Simulation summary

Compound; Symmetry; Case; Functional; Mean atomic volume [A^3/atom]; expt.
Nb7 S3; C2/m, no. 12; NM calculation; r²SCAN; 17; -
Mo3 Si5 Zn1; I4mm, no. 107; -; r²SCAN; 14; -
C1 Sc3 Zn1; Pm-3m, no. 221; -; r²SCAN; 18; -
O7 Ru2 Sr2; Cmc2₁, no. 36; -; r²SCAN; 13; -
Ni3 V1; Pmmn, no. 59; -; r²SCAN; 11; Ni3 V1 (I4/mmm): volume 11.31 Å³/atom (diffraction)
Ba3 Mo4 O16 Sn1; C2, no. 5; -; r²SCAN; 17; -
Co1 Ta1; Pnma, no. 62; -; r²SCAN; 14; -
Ge3 Y5; P6₃/mcm, no. 193; -; r2SCAN+rVV10; 25; -